Relaxed structures from a DFT study of Cd on Al's site in MgAl2O4 (Fd-3m)

They can include metastable forms and reference structures, such as a clean host or a free molecule. Learned potentials proposed many of the starting structures, and made any amorphous part.

A periodic cell (Al23CdMg12O48, net moment 1 μB), relaxed in HSE06:
84
Lattice="-8.0847 -4.0424 4.0424 -4.0424 4.0424 8.0847 -4.0424 8.0847 -4.0424" pbc="T T T"
Al -6.066 8.076 -2.022
Al -3.998 6.097 -1.94
O -5.928 6.158 -1.919
O -9.964 3.938 -0.121
O -4.16 6.205 -0.057
O -5.973 7.96 -0.116
Al -2.018 2.02 0.003
Al -8.054 4.042 -0.031
Al -6.064 6.061 -0.001
O -3.927 1.902 0.115
O -6.153 4.163 0.112
O -7.967 5.919 0.052
Mg -7.077 1.006 1.015
Mg -11.145 5.001 0.979
Mg -7.068 9.105 0.986
O -3.933 0.103 1.91
O -2.136 1.903 1.912
O -7.965 4.141 1.88
Al -8.128 6.026 1.936
O -6.198 5.966 1.916
O -8.279 7.897 1.894
O -10.171 1.961 1.956
Al -4.043 2.02 2.02
Al -6.06 4.048 2.018
Al -10.048 0.038 2.069
O -5.95 2.136 2.125
O -4.151 3.937 2.129
O -10.039 6.119 2.084
O -8.158 -0.115 2.164
O -12.246 3.939 2.16
Mg -5.06 -1.008 3.032
Mg -5.028 7.062 3.028
Mg -9.065 3.078 3.061
O -10.245 7.894 3.845
O -8.201 -1.936 3.924
O -4.155 2.136 3.925
O -5.949 3.933 3.931
O -8.266 5.992 3.86
O -9.964 -0.114 3.961
Al -8.085 -0.003 4.04
Al -6.065 2.019 4.035
Al -4.037 4.04 4.036
Al -10.193 6.03 3.997
Cd -8.085 8.083 4.041
O -6.206 0.111 4.122
Al -12.157 4.04 4.071
O -7.966 1.93 4.159
O -10.246 4.142 4.159
O -12.076 5.915 4.159
O -5.924 8.271 4.237
O -7.904 10.174 4.221
Mg -11.109 1.006 5.049
Mg -7.053 5.034 5.071
Mg -11.141 9.103 5.054
O -8.01 0.112 5.916
O -3.932 4.147 5.949
O -10.209 5.966 5.926
Al -6.12 -0.043 6.013
O -6.173 1.892 5.953
O -12.013 4.161 5.97
Al -8.09 2.02 6.06
Al -10.108 4.048 6.064
Al -12.126 6.061 6.061
Al -14.147 8.076 6.059
O -10 2.137 6.176
O -8.195 3.934 6.174
O -14.043 6.159 6.199
O -5.954 6.188 6.169
O -12.242 7.961 6.154
O -7.89 8.268 6.188
Mg -9.092 -1.009 7.065
Mg -5.075 3.047 7.052
Mg -9.099 7.061 7.096
O -8.202 2.137 7.969
O -9.997 3.937 7.973
O -12.178 6.209 7.964
Al -10.106 2.019 8.083
Al -8.09 4.04 8.087
Al -14.061 6.093 8.128
O -10.214 0.101 8.192
O -12.01 1.901 8.198
O -6.178 4.149 8.193
O -10.212 1.903 9.991
Al -12.121 2.019 10.107

A periodic cell (Al23CdMg12O48, charge -1), relaxed in HSE06 with forces of up to 0.14 eV/Å left:
84
Lattice="-8.0847 -4.0424 4.0424 -4.0424 4.0424 8.0847 -4.0424 8.0847 -4.0424" pbc="T T T"
Al -3.989 6.117 -1.967
Al -6.066 8.082 -2.013
O -5.934 6.171 -1.92
O -9.933 3.968 -0.136
O -4.172 6.217 -0.054
O -5.984 7.965 -0.106
Al -2.018 2.024 -0.001
Al -8.044 4.043 -0.04
Al -6.062 6.064 0
O -3.929 1.904 0.116
O -6.139 4.162 0.104
O -7.951 5.911 0.052
Mg -7.095 1.013 1.012
Mg -11.157 4.967 0.968
Mg -7.084 9.096 1.005
O -7.946 4.116 1.849
O -3.937 0.105 1.915
O -2.136 1.912 1.915
O -6.189 5.957 1.921
O -8.288 7.876 1.87
O -10.148 1.984 1.978
Al -4.04 2.021 2.021
Al -6.058 4.046 2.012
Al -8.133 6.011 1.964
Al -10.057 0.059 2.067
O -5.945 2.132 2.127
O -4.144 3.936 2.127
O -10.059 6.1 2.066
O -8.156 -0.117 2.173
O -12.262 3.969 2.193
Mg -5.045 7.073 3.043
Mg -5.054 -1.013 3.053
Mg -9.05 3.118 3.075
O -8.29 5.894 3.834
O -10.256 7.877 3.837
O -8.202 -1.943 3.923
O -4.151 2.139 3.925
O -5.942 3.929 3.93
O -9.952 -0.116 3.968
Al -8.082 -0.001 4.042
Al -6.062 2.018 4.043
Al -4.036 4.043 4.036
Al -10.16 6.011 3.992
Cd -8.082 8.083 4.043
O -6.213 0.116 4.117
Al -12.164 4.043 4.082
O -7.963 1.941 4.163
O -10.275 4.117 4.178
O -12.072 5.912 4.174
O -5.909 8.293 4.248
O -7.876 10.273 4.249
Mg -11.113 1.013 5.03
Mg -7.075 5.038 5.05
Mg -11.119 9.097 5.041
O -8.007 0.118 5.912
O -3.927 4.156 5.943
O -10.205 5.957 5.935
Al -6.106 -0.059 6.019
O -6.164 1.895 5.961
O -12.02 4.163 5.987
Al -8.082 2.02 6.063
Al -10.113 4.046 6.067
Al -12.126 6.064 6.064
O -12.229 7.966 6.14
Al -14.136 8.081 6.06
O -9.998 2.132 6.18
O -8.195 3.93 6.183
O -14.046 6.17 6.191
O -5.96 6.189 6.166
O -7.876 8.294 6.217
Mg -9.071 -1.012 7.072
Mg -5.048 3.046 7.077
Mg -9.082 7.073 7.079
O -8.199 2.139 7.974
O -9.997 3.937 7.981
O -12.179 6.217 7.953
Al -10.104 2.022 8.084
Al -8.087 4.043 8.09
Al -14.092 6.115 8.135
O -10.21 0.106 8.189
O -12.008 1.904 8.196
O -6.181 4.156 8.196
O -10.211 1.91 9.988
Al -12.127 2.024 10.107

A periodic cell (Al23CdMg12O48, net moment 1 μB), relaxed in HSE06:
84
Lattice="-8.0847 -4.0424 4.0424 -4.0424 4.0424 8.0847 -4.0424 8.0847 -4.0424" pbc="T T T"
Al -6.06 8.078 -2.017
Al -3.995 6.093 -1.932
O -5.923 6.162 -1.913
O -9.961 3.948 -0.124
O -5.967 7.968 -0.114
Al -2.015 2.019 0.008
Al -8.051 4.04 -0.03
O -7.961 5.91 0.045
Al -6.06 6.064 0
O -4.16 6.217 -0.046
O -3.924 1.9 0.12
O -6.154 4.159 0.114
Mg -7.074 1.007 1.019
Mg -11.145 5.005 0.981
Mg -7.075 9.103 0.985
O -3.928 0.103 1.913
O -2.131 1.903 1.916
O -7.965 4.142 1.876
Al -8.125 6.033 1.931
O -6.197 5.964 1.912
O -8.28 7.89 1.862
O -10.163 1.963 1.952
Al -4.04 2.021 2.021
Al -6.06 4.048 2.017
Al -10.071 0.041 2.097
O -5.949 2.138 2.126
O -4.15 3.939 2.128
O -10.042 6.123 2.091
O -8.179 -0.11 2.154
O -12.241 3.942 2.166
Mg -5.053 -1.009 3.037
Mg -5.03 7.057 3.017
Mg -9.06 3.08 3.061
O -8.198 -1.931 3.921
O -4.154 2.142 3.922
O -5.949 3.936 3.93
O -8.263 5.985 3.857
O -10.191 7.906 3.855
O -9.95 -0.115 3.98
Al -8.081 0 4.042
Al -6.063 2.024 4.033
Al -4.037 4.043 4.034
Al -10.172 6.012 3.999
Cd -8.081 8.084 4.043
O -6.213 0.115 4.103
Al -12.155 4.045 4.072
O -7.965 1.931 4.163
O -10.245 4.136 4.166
O -12.058 5.928 4.16
O -5.972 8.262 4.228
O -7.9 10.185 4.227
Mg -11.11 1.008 5.047
Mg -7.056 5.035 5.071
Mg -11.133 9.111 5.067
O -7.986 0.11 5.931
O -3.931 4.153 5.946
O -10.203 5.965 5.93
Al -6.093 -0.041 5.987
O -6.163 1.893 5.951
O -12.012 4.168 5.975
Al -8.082 2.019 6.064
Al -10.102 4.046 6.07
Al -12.124 6.063 6.063
O -9.995 2.134 6.18
O -8.19 3.931 6.181
O -14.045 6.162 6.197
O -5.957 6.192 6.176
O -12.237 7.959 6.151
O -7.885 8.279 6.223
Mg -9.09 -1.008 7.065
Mg -5.065 3.05 7.055
Mg -9.088 7.065 7.1
O -8.194 2.135 7.973
O -9.992 3.937 7.977
O -12.191 6.199 7.966
Al -10.103 2.021 8.084
Al -8.084 4.041 8.092
Al -14.077 6.114 8.128
O -10.213 0.105 8.192
O -12.011 1.907 8.196
O -6.172 4.148 8.197
O -10.211 1.908 9.989
Al -10.103 -0.004 10.099
Al -12.123 2.023 10.105

A periodic cell (Al23CdMg12O48, charge +1, net moment 2 μB), relaxed in HSE06:
84
Lattice="-8.0847 -4.0424 4.0424 -4.0424 4.0424 8.0847 -4.0424 8.0847 -4.0424" pbc="T T T"
Al -4.004 6.131 -1.951
O -5.92 6.168 -1.917
O -9.966 3.954 -0.115
O -4.154 6.191 -0.074
O -5.963 7.964 -0.111
Al -2.023 2.023 0.004
Al -8.055 4.042 -0.028
Al -6.062 6.064 0
O -3.928 1.908 0.113
O -6.16 4.163 0.111
O -7.969 5.936 0.073
Mg -7.06 1.009 1.016
Mg -11.144 5.031 0.981
Mg -7.045 9.129 0.976
O -3.928 0.105 1.909
O -10.182 1.943 1.943
O -2.135 1.909 1.912
O -7.968 4.131 1.883
O -6.203 5.959 1.917
Al -2.025 0.004 2.018
Al -4.04 2.021 2.021
Al -6.056 4.039 2.023
Al -8.119 5.996 1.95
O -8.25 7.914 1.954
O -8.172 -0.103 2.147
Al -10.04 0.037 2.085
O -5.946 2.133 2.13
O -4.152 3.938 2.133
O -10.026 6.141 2.099
O -12.239 3.954 2.159
Mg -5.056 -1.009 3.019
Mg -5.017 7.041 3.004
Mg -9.063 3.053 3.061
O -8.204 -1.914 3.921
O -4.153 2.134 3.929
O -5.95 3.928 3.935
O -8.255 5.992 3.87
O -10.171 7.914 3.875
O -9.978 -0.103 3.953
Al -8.083 0 4.042
Al -6.058 2.019 4.038
Al -4.037 4.042 4.039
Al -10.174 5.996 4.006
Cd -8.083 8.085 4.042
O -6.188 0.103 4.132
Al -12.153 4.043 4.07
O -7.961 1.914 4.164
O -10.242 4.131 4.156
O -12.052 5.936 4.156
O -5.995 8.255 4.21
O -7.911 10.178 4.214
Mg -11.109 1.01 5.065
Mg -7.043 5.022 5.082
Mg -11.149 9.129 5.08
O -7.993 0.103 5.937
O -10.208 5.959 5.922
Al -6.126 -0.037 5.999
O -6.164 1.879 5.961
O -12.014 4.163 5.965
O -3.933 4.157 5.951
Al -8.087 2.019 6.067
Al -10.101 4.039 6.069
Al -12.125 6.064 6.063
O -7.915 8.255 6.13
O -9.995 2.134 6.179
O -8.19 3.928 6.175
O -14.042 6.168 6.205
O -5.959 6.205 6.166
O -12.236 7.964 6.161
Mg -5.08 3.062 7.044
Mg -9.106 -1.009 7.069
Mg -9.121 7.041 7.108
O -8.196 2.134 7.972
O -9.992 3.938 7.972
O -12.198 6.191 7.971
Al -10.104 2.021 8.085
Al -8.085 4.042 8.087
Al -14.076 6.131 8.12
O -10.216 0.105 8.197
O -12.012 1.908 8.197
O -6.173 4.157 8.192
O -10.213 1.909 9.99
Al -10.106 0.004 10.1
Al -12.121 2.023 10.102

A periodic cell (Al23CdMg12O48, charge -3), relaxed in HSE06:
84
Lattice="-8.0847 -4.0424 4.0424 -4.0424 4.0424 8.0847 -4.0424 8.0847 -4.0424" pbc="T T T"
O -5.942 6.193 -1.925
Al -3.939 6.178 -1.907
O -3.638 4.477 -1.397
O -9.929 3.984 -0.169
Al -8.005 4.044 -0.113
O -6.077 8.007 -0.117
Al -1.966 2.021 0.01
O -6.094 4.174 0.012
O -7.966 5.923 0.022
Al -6.086 6.077 -0.014
O -4.274 6.329 0.035
O -3.912 1.913 0.096
Mg -7.14 1.042 0.983
Mg -11.136 4.927 0.986
Mg -7.141 9.097 1.06
O -7.887 4.041 1.698
O -3.953 0.117 1.888
O -2.137 1.912 1.914
Al -6.049 4.041 1.949
O -6.22 5.94 1.906
Al -8.159 5.958 1.943
Al -2.045 0.001 2.029
Al -4.041 2.037 1.994
O -10.069 2.137 2.017
O -10.097 6.127 2.019
O -8.266 7.839 1.967
Al -10.104 8.041 2.022
Al -9.989 0.115 2.139
O -5.932 2.131 2.11
O -4.14 3.947 2.093
O -8.074 -0.112 2.229
O -12.296 3.999 2.207
Mg -5.065 -0.997 3.03
Mg -8.971 3.335 3.147
Mg -5.138 7.074 3.1
O -8.473 5.344 3.631
O -10.306 7.839 3.823
O -4.149 2.157 3.917
O -5.941 3.963 3.918
O -8.128 -1.967 3.951
Al -6.055 2.063 4.047
Al -4.051 4.064 4.019
Al -10.182 5.968 3.994
O -9.818 -0.146 4.055
Al -8.007 0 4.078
O -6.153 0.152 4.143
Al -12.26 4.079 4.131
O -7.934 1.978 4.164
O -10.43 4.057 4.225
O -12.128 5.923 4.175
Cd -8.008 7.77 4.323
O -7.856 10.21 4.309
Mg -11.163 0.997 4.853
Mg -7.143 5.198 5.035
Mg -11.086 9.099 5.014
O -7.97 0.154 5.925
O -3.915 4.144 5.944
O -10.272 5.914 5.942
O -6.135 1.922 5.976
Al -8.082 2.045 6.048
O -12.119 4.176 6.037
Al -10.184 4.026 6.067
Al -12.155 6.062 6.06
O -12.244 7.986 6.089
O -10.025 2.112 6.159
O -8.214 3.939 6.176
O -14.071 6.185 6.192
O -5.862 6.173 6.235
Mg -8.977 7.093 6.912
Mg -9.068 -0.982 7.045
Mg -5.002 3.019 7.12
O -12.155 6.257 7.898
O -8.203 2.149 7.963
O -10.021 3.931 7.976
Al -10.116 2.021 8.057
Al -8.096 4.063 8.06
O -10.222 0.113 8.169
O -12.015 1.912 8.201
O -6.17 4.148 8.202
Al -14.077 6.145 8.179
O -13.809 4.362 8.398
O -10.199 1.909 9.97
Al -10.098 -0.007 10.084
Al -12.098 2.022 10.132

A periodic cell (Al23CdMg12O48, charge -2, net moment 1 μB), relaxed in HSE06:
84
Lattice="-8.0847 -4.0424 4.0424 -4.0424 4.0424 8.0847 -4.0424 8.0847 -4.0424" pbc="T T T"
Al -3.968 6.129 -1.966
Al -6.07 8.079 -2.016
O -5.935 6.178 -1.932
O -3.771 4.32 -1.761
O -9.926 3.979 -0.157
Al -8.015 4.046 -0.091
O -6.012 7.973 -0.113
Al -1.995 2.029 0.01
O -7.951 5.911 0.021
Al -6.061 6.058 -0.019
O -4.201 6.236 -0.041
O -3.917 1.91 0.114
O -6.109 4.161 0.053
Mg -7.132 1.024 0.995
Mg -11.153 4.946 0.967
Mg -7.097 9.092 1.029
O -7.918 4.074 1.759
O -3.938 0.112 1.906
O -2.135 1.912 1.918
O -6.188 5.934 1.884
Al -8.144 5.974 1.934
O -8.28 7.849 1.879
Al -4.039 2.026 2.016
O -10.116 2.064 2.018
Al -6.05 4.04 1.977
O -10.093 6.117 2.028
Al -10.115 8.036 2.003
Al -10.011 0.105 2.108
O -5.938 2.128 2.116
O -4.137 3.939 2.117
O -8.107 -0.111 2.224
O -12.275 3.973 2.19
Mg -5.058 -0.998 3.049
Mg -9.004 3.239 3.118
Mg -5.112 7.068 3.085
O -8.417 5.568 3.714
O -10.198 7.851 3.847
O -4.144 2.144 3.926
O -5.936 3.937 3.921
O -8.174 -1.941 3.952
O -9.91 -0.105 4.01
Al -6.056 2.037 4.046
Al -4.041 4.054 4.034
Al -10.185 5.977 3.972
Al -8.051 0.007 4.074
O -6.19 0.139 4.134
Al -12.204 4.037 4.1
Cd -7.928 7.848 4.122
O -7.95 1.965 4.174
O -10.362 4.072 4.204
O -12.092 5.913 4.165
O -7.854 10.213 4.255
Mg -11.12 1.032 5.006
Mg -7.074 5.12 5.027
Mg -11.081 9.089 5.013
O -7.985 0.139 5.938
O -3.919 4.154 5.949
O -10.22 5.942 5.924
O -6.148 1.91 5.972
O -12.065 4.16 6.01
Al -14.132 8.082 6.047
Al -8.07 2.042 6.065
Al -10.139 4.043 6.069
Al -12.134 6.06 6.055
O -12.229 7.978 6.097
O -9.998 2.133 6.186
O -8.193 3.945 6.181
O -14.046 6.182 6.183
O -5.907 6.187 6.22
Mg -9.045 7.067 7.025
Mg -9.075 -1.001 7.063
Mg -5.017 3.025 7.101
O -12.144 6.254 7.911
O -8.191 2.146 7.975
O -10.002 3.943 7.982
Al -10.104 2.029 8.083
Al -8.085 4.054 8.079
O -10.214 0.114 8.18
O -12.004 1.91 8.203
O -6.171 4.152 8.201
Al -14.074 6.144 8.156
O -13.81 4.357 8.369
O -10.202 1.913 9.986
Al -12.112 2.029 10.127

A periodic cell (Al23CdMg12O48, net moment 1 μB), relaxed in DD-RSH-CAM:
84
Lattice="-8.0847 -4.0424 4.0424 -4.0424 4.0424 8.0847 -4.0424 8.0847 -4.0424" pbc="T T T"
Al -6.066 8.075 -2.022
Al -3.999 6.096 -1.938
O -5.926 6.16 -1.916
O -9.96 3.932 -0.125
O -4.163 6.209 -0.063
O -5.969 7.956 -0.12
Al -2.017 2.021 0.003
Al -8.054 4.042 -0.031
Al -6.063 6.061 -0.002
O -3.924 1.899 0.119
O -6.157 4.167 0.117
O -7.964 5.915 0.057
Mg -7.077 1.006 1.015
Mg -11.144 5.001 0.98
Mg -7.072 9.099 0.984
O -3.929 0.106 1.907
O -2.139 1.899 1.909
O -7.962 4.148 1.877
Al -8.127 6.026 1.931
O -6.201 5.963 1.912
O -8.282 7.89 1.902
O -10.175 1.96 1.953
Al -4.043 2.02 2.02
Al -6.06 4.048 2.019
Al -10.048 0.039 2.068
O -5.946 2.139 2.129
O -4.154 3.933 2.132
O -10.036 6.12 2.087
O -8.163 -0.118 2.169
O -12.25 3.933 2.163
Mg -5.061 -1.008 3.032
Mg -5.025 7.068 3.032
Mg -9.066 3.078 3.059
O -10.239 7.887 3.842
O -8.205 -1.934 3.92
O -4.159 2.139 3.921
O -5.944 3.929 3.928
O -8.268 5.99 3.858
O -9.959 -0.117 3.955
Al -8.085 -0.003 4.04
Al -6.066 2.019 4.035
Al -4.036 4.04 4.036
Al -10.199 6.03 3.997
Cd -8.084 8.084 4.041
O -6.211 0.114 4.127
Al -12.157 4.04 4.07
O -7.963 1.929 4.162
O -10.249 4.149 4.162
O -12.072 5.911 4.162
O -5.93 8.277 4.24
O -7.902 10.176 4.222
Mg -11.109 1.006 5.049
Mg -7.047 5.025 5.077
Mg -11.144 9.098 5.05
O -8.005 0.115 5.911
O -6.177 1.89 5.949
O -3.929 4.151 5.945
O -10.213 5.963 5.923
Al -6.12 -0.044 6.014
O -12.007 4.165 5.966
Al -8.091 2.019 6.059
Al -10.107 4.049 6.064
Al -12.126 6.061 6.061
Al -14.147 8.076 6.059
O -9.996 2.141 6.179
O -8.198 3.93 6.179
O -14.039 6.162 6.201
O -5.949 6.191 6.174
O -12.247 7.957 6.158
O -7.886 8.274 6.179
Mg -5.078 3.055 7.049
Mg -9.092 -1.01 7.065
Mg -9.096 7.066 7.099
O -8.206 2.14 7.965
O -9.994 3.933 7.97
O -12.184 6.213 7.961
Al -10.106 2.019 8.083
Al -8.091 4.04 8.088
Al -14.059 6.093 8.127
O -10.217 0.105 8.195
O -12.005 1.898 8.201
O -6.182 4.153 8.196
O -10.215 1.899 9.987
Al -12.12 2.02 10.108

A periodic cell (Al23CdMg12O48, charge -1), relaxed in DD-RSH-CAM with forces of up to 0.20 eV/Å left:
84
Lattice="-8.0847 -4.0424 4.0424 -4.0424 4.0424 8.0847 -4.0424 8.0847 -4.0424" pbc="T T T"
Al -3.99 6.118 -1.966
Al -6.065 8.081 -2.013
O -5.933 6.173 -1.918
O -9.933 3.963 -0.139
O -4.176 6.221 -0.058
O -5.978 7.961 -0.11
Al -2.018 2.025 -0.001
Al -8.048 4.043 -0.036
Al -6.062 6.064 0.001
O -3.925 1.901 0.12
O -6.145 4.166 0.108
O -7.947 5.907 0.056
Mg -7.095 1.013 1.012
Mg -11.155 4.97 0.97
Mg -7.087 9.091 0.998
O -7.944 4.12 1.85
O -3.933 0.109 1.911
O -2.14 1.908 1.912
O -6.189 5.955 1.919
O -8.292 7.872 1.875
O -10.152 1.981 1.974
Al -4.04 2.021 2.021
Al -6.059 4.047 2.011
Al -8.133 6.01 1.963
Al -10.056 0.06 2.068
O -5.941 2.136 2.13
O -4.148 3.933 2.131
O -10.055 6.103 2.069
O -8.16 -0.119 2.177
O -12.265 3.964 2.193
Mg -5.038 7.078 3.046
Mg -5.053 -1.014 3.053
Mg -9.052 3.114 3.072
O -8.294 5.901 3.83
O -10.25 7.873 3.832
O -8.206 -1.941 3.919
O -4.156 2.142 3.921
O -5.938 3.924 3.926
O -9.948 -0.119 3.964
Al -8.082 -0.001 4.042
Al -6.063 2.017 4.043
Al -4.036 4.043 4.037
Al -10.16 6.011 3.992
Cd -8.082 8.084 4.042
O -6.217 0.119 4.121
Al -12.16 4.043 4.078
O -7.959 1.94 4.166
O -10.275 4.121 4.181
O -12.067 5.908 4.178
O -5.916 8.297 4.252
O -7.872 10.266 4.252
Mg -11.113 1.014 5.03
Mg -7.078 5.033 5.046
Mg -11.126 9.092 5.038
O -8.004 0.12 5.907
O -3.924 4.16 5.94
O -10.207 5.955 5.935
Al -6.107 -0.06 6.017
O -6.166 1.894 5.958
O -12.016 4.167 5.98
Al -8.082 2.019 6.062
Al -10.114 4.047 6.066
Al -12.126 6.064 6.064
O -12.233 7.962 6.146
Al -14.136 8.08 6.061
O -9.994 2.136 6.183
O -8.199 3.925 6.187
O -14.044 6.172 6.191
O -5.957 6.19 6.168
O -7.872 8.298 6.211
Mg -9.071 -1.012 7.072
Mg -5.044 3.05 7.08
Mg -9.079 7.078 7.086
O -12.183 6.221 7.95
O -8.203 2.142 7.969
O -9.993 3.934 7.976
Al -10.104 2.022 8.084
Al -8.087 4.043 8.089
Al -14.091 6.116 8.134
O -10.215 0.11 8.193
O -12.004 1.9 8.201
O -6.184 4.16 8.2
O -10.214 1.906 9.984
Al -12.127 2.025 10.108

A periodic cell (Al23CdMg12O48, charge -2, net moment 1 μB), relaxed in DD-RSH-CAM:
84
Lattice="-8.0847 -4.0424 4.0424 -4.0424 4.0424 8.0847 -4.0424 8.0847 -4.0424" pbc="T T T"
Al -3.967 6.13 -1.967
Al -6.067 8.077 -2.016
O -5.934 6.18 -1.928
O -3.77 4.325 -1.773
O -9.925 3.973 -0.158
Al -8.017 4.043 -0.084
O -6.004 7.968 -0.118
Al -1.992 2.027 0.01
O -7.949 5.905 0.028
Al -6.059 6.056 -0.019
O -4.201 6.238 -0.047
O -3.911 1.905 0.12
O -6.113 4.164 0.059
Mg -7.13 1.025 0.996
Mg -11.153 4.951 0.968
Mg -7.097 9.085 1.021
O -7.914 4.082 1.761
O -3.932 0.116 1.904
O -2.137 1.908 1.914
O -6.187 5.93 1.878
Al -8.144 5.973 1.935
O -8.287 7.844 1.879
Al -4.038 2.025 2.016
O -10.12 2.061 2.016
Al -6.05 4.042 1.979
O -10.093 6.118 2.027
Al -10.12 8.031 1.999
Al -10.013 0.103 2.105
O -5.932 2.133 2.119
O -4.139 3.934 2.12
O -8.115 -0.113 2.225
O -12.276 3.968 2.191
Mg -5.056 -1.001 3.048
Mg -9.008 3.235 3.115
Mg -5.105 7.072 3.093
O -8.426 5.586 3.708
O -10.201 7.846 3.84
O -8.176 -1.938 3.949
O -4.147 2.146 3.922
O -5.93 3.93 3.918
O -9.908 -0.107 4.002
Al -6.055 2.037 4.045
Al -4.04 4.053 4.035
Al -10.186 5.976 3.971
Al -8.053 0.009 4.07
O -6.196 0.141 4.135
Al -12.198 4.035 4.099
Cd -7.941 7.868 4.113
O -7.943 1.965 4.18
O -10.361 4.078 4.208
O -12.085 5.907 4.168
O -7.851 10.217 4.259
Mg -11.119 1.033 5.008
Mg -7.077 5.12 5.019
Mg -11.09 9.083 5.013
O -7.984 0.141 5.931
O -3.913 4.156 5.946
O -10.224 5.939 5.925
O -6.15 1.905 5.968
O -12.058 4.164 6.006
Al -14.132 8.08 6.049
Al -8.07 2.042 6.065
Al -10.137 4.045 6.069
Al -12.134 6.059 6.057
O -12.234 7.973 6.106
O -9.994 2.138 6.189
O -8.195 3.94 6.186
O -14.042 6.184 6.183
O -5.897 6.184 6.231
Mg -9.04 7.072 7.036
Mg -9.074 -1.003 7.064
Mg -5.017 3.031 7.101
O -12.15 6.257 7.911
O -8.194 2.148 7.972
O -9.997 3.938 7.979
Al -10.103 2.028 8.083
Al -8.083 4.053 8.078
O -10.215 0.116 8.185
O -11.997 1.905 8.208
O -6.173 4.155 8.207
Al -14.075 6.145 8.157
O -13.827 4.366 8.371
O -10.206 1.909 9.983
Al -12.112 2.028 10.129

A periodic cell (Al23CdMg12O48, charge -3), relaxed in DD-RSH-CAM:
84
Lattice="-8.0847 -4.0424 4.0424 -4.0424 4.0424 8.0847 -4.0424 8.0847 -4.0424" pbc="T T T"
O -5.942 6.197 -1.923
Al -3.935 6.182 -1.909
O -3.633 4.486 -1.418
O -9.926 3.98 -0.169
Al -8.004 4.041 -0.107
O -6.065 8.001 -0.122
Al -1.966 2.02 0.01
O -6.096 4.179 0.021
O -7.96 5.917 0.025
Al -6.082 6.075 -0.016
O -4.272 6.33 0.024
O -3.907 1.906 0.105
Mg -7.136 1.042 0.986
Mg -11.138 4.933 0.982
Mg -7.138 9.09 1.05
O -7.881 4.049 1.698
O -3.948 0.12 1.888
O -2.139 1.908 1.911
O -6.219 5.939 1.901
Al -8.159 5.956 1.939
Al -2.042 0.001 2.03
Al -4.041 2.035 1.996
O -10.07 2.14 2.013
Al -6.048 4.044 1.953
O -10.098 6.125 2.017
O -8.28 7.833 1.953
Al -10.115 8.032 2.013
Al -9.989 0.115 2.138
O -5.927 2.137 2.113
O -4.143 3.941 2.098
O -8.083 -0.111 2.231
O -12.296 3.993 2.208
Mg -5.063 -0.999 3.032
Mg -8.972 3.34 3.144
Mg -5.125 7.079 3.106
O -8.482 5.355 3.62
O -10.31 7.831 3.81
O -8.133 -1.963 3.949
O -4.153 2.158 3.915
O -5.934 3.955 3.916
O -9.82 -0.146 4.045
Al -6.055 2.062 4.048
Al -4.051 4.063 4.023
Al -10.184 5.964 3.995
Al -8.014 0.003 4.076
O -6.166 0.153 4.141
Al -12.252 4.074 4.13
O -7.927 1.981 4.174
O -10.427 4.064 4.232
O -12.124 5.914 4.178
Cd -8.016 7.799 4.299
O -7.849 10.22 4.312
Mg -11.165 0.996 4.852
Mg -7.153 5.195 5.031
Mg -11.094 9.088 5.014
O -7.974 0.156 5.918
O -3.909 4.147 5.943
O -10.28 5.907 5.941
O -6.139 1.915 5.974
O -12.114 4.177 6.032
Al -8.083 2.045 6.052
Al -10.181 4.027 6.07
Al -12.155 6.058 6.063
O -12.248 7.979 6.099
O -10.021 2.12 6.168
O -8.216 3.933 6.186
O -14.067 6.188 6.194
O -5.852 6.172 6.244
Mg -8.969 7.096 6.922
Mg -9.069 -0.985 7.049
Mg -5.004 3.025 7.12
O -12.159 6.259 7.899
O -8.206 2.149 7.963
O -10.017 3.926 7.975
Al -10.115 2.021 8.061
Al -8.094 4.061 8.063
O -10.224 0.117 8.175
O -12.009 1.906 8.207
O -6.172 4.151 8.208
Al -14.074 6.149 8.183
O -13.821 4.37 8.402
O -10.204 1.905 9.97
Al -10.098 -0.008 10.088
Al -12.099 2.021 10.135
